When the BaAgAs(11-20) surface (No. 194) (6.8 Å slab) is calculated with r2SCAN meta-GGA, the E_vac − E_CBM is 3.5 eV.
When the In3GaAs4(010) surface (No. 8) (6.3 Å slab) is calculated with DFT (PBEsol), the E_vac − E_CBM is 4.6 eV.
We ran rVV10 on a freestanding sheet of W2MoS4Se2 (No. 8) (2-layer stack) (remark: doubtful) and found that its E_vac − E_CBM is 4.6 eV.
We ran HSE06@PBE on the wurtzite beryllium oxide(10-10) surface (No. 186) (7.0 Å slab) and found that its E_vac − E_CBM is 1.1 eV. When BeO (P63mc) is measured, the electron affinity is 1.5 eV.
When neutral antisite selenium on the sulfur sublattice (SeS) in a sheet of B6C3SeS2 (supercell size: 36 atoms) is calculated with DFT (PBEsol) (remark: doubtful), the E_vac − E_CBM is 3.7 eV.
When the (100) surface of MgSiO3 (magnesium metasilicate) (No. 12) (5.2 Å slab) is calculated with DFT (PBE), the E_vac − E_CBM is 3.4 eV.
When a (010) thin film of SnSiO4 (thickness ≈ 9 Å, indexed as {100} in the underlying tetragonal cell, Se substituted for the outermost O) is calculated with PW91, the E_vac − E_CBM is 4.8 eV.
When the GaVC2(11-20) surface (No. 186) (6.6 Å slab) is calculated with HSE06 hybrid DFT, the E_vac − E_CBM is 3.7 eV.
We ran DFT (PBE) on the CaMgC4(010) surface (No. 8) (7.4 Å slab) and found that its E_vac − E_CBM is 3.2 eV.
We ran DFT (PBEsol) on the (11-20) surface of ScInN2 (R-3m) (9.8 Å film) and found that its E_vac − E_CBM is 3.8 eV.
We ran PBE0@PBE on a (110) thin film of GaN (gallium nitride) (thickness ≈ 11 Å, In substituted for the outermost Ga) and found that its E_vac − E_CBM is 3.9 eV.
When the (010) surface of BiSbSeTe2 (Cm) (8.5 Å film) is calculated with DFT (PBE), the E_vac − E_CBM is 4.3 eV.
We ran DFT (PBEsol) on the Al2NP(11-20) surface (No. 156) (6.9 Å slab) and found that its E_vac − E_CBM is 3.8 eV.
We ran HSE06 hybrid DFT on a freestanding sheet of MnCrAl2O4Cl4 (No. 42) (2-layer stack) (remark: doubtful) and found that its E_vac − E_CBM is 6.1 eV.
When the (100) surface of MgGeO3 (magnesium metagermanate) (No. 12) (6.2 Å slab) is calculated with revPBE, the E_vac − E_CBM is 3.9 eV.
We ran DFT-LDA on the CdZnSe2(11-20) surface (No. 160) (8.1 Å slab) and found that its E_vac − E_CBM is 4.4 eV.
We ran DFT (PBE) on a freestanding sheet of Bi2Te2Se and found that its E_vac − E_CBM is 4.6 eV.
We ran DFT (PBEsol) on the Cd2SSe(11-20) surface (No. 160) (8.4 Å slab) and found that its E_vac − E_CBM is 4.3 eV.
When a sheet of SnSeS is calculated with r2SCAN+D3(BJ)-ATM, the E_vac − E_CBM is 5.3 eV.
When the (11-20) surface of Sc2InAlN4 (R-3m) (4.7 Å film) is calculated with r2SCAN meta-GGA, the E_vac − E_CBM is 3.2 eV.
We ran DFT (PBEsol) on a (001) film of HfO2 (about 8 Å thick, with S for the outermost O) and found that its E_vac − E_CBM is 5.0 eV.
We ran DFT (PBE) on the Zn6SSe5(010) surface (No. 8) (6.0 Å slab) and found that its E_vac − E_CBM is 3.8 eV.
We ran PBE+D3 on the (11-20) surface of HgZnSeTe (R3m) (6.5 Å film) and found that its E_vac − E_CBM is 4.3 eV.
We ran rSCAN on the tetragonal silver gallium sulfide(110) surface (12.0 Å slab) and found that its E_vac − E_CBM is 4.3 eV.
When a freestanding sheet of 2H-tungsten disulfide (No. 194) (2-layer stack) is calculated with vdW-DF-cx, the E_vac − E_CBM is 4.1 eV. As measured, WS2 (R3m) has an electron affinity of 3.62 eV (film, 1 layer, inverse photoemission with UPS).
When the InGa2AlSb4(11-20) surface (No. 160) (6.6 Å slab) is calculated with r2SCAN+rVV10, the E_vac − E_CBM is 4.6 eV.
When the hexagonal sodium bismuthide(0001) surface (No. 194) (9.6 Å slab) is calculated with r2SCAN meta-GGA, the E_vac − E_CBM is 2.4 eV.
We ran HSE06@PBE on the SrCa2F6(10-10) surface (No. 164) (6.8 Å slab) and found that its E_vac − E_CBM is 1.3 eV.
When the fluorite-type strontium chloride(110) surface (7.3 Å slab) is calculated with SCAN, the E_vac − E_CBM is 1.2 eV.
We ran HSE06@PBE on the Li3Al2GaO6(10-10) surface (No. 157) (9.3 Å slab) and found that its E_vac − E_CBM is 3.5 eV.
When a freestanding sheet of HfZrSe4 (No. 11) (2-layer stack) is calculated with PBE+D3(BJ), the E_vac − E_CBM is 5.1 eV.
We ran PW91 on the (001) surface of MgO (magnesium oxide) (6.3 Å slab) and found that its E_vac − E_CBM is 1.8 eV. When MgO (Fm-3m) is measured, the electron affinity is 1 eV.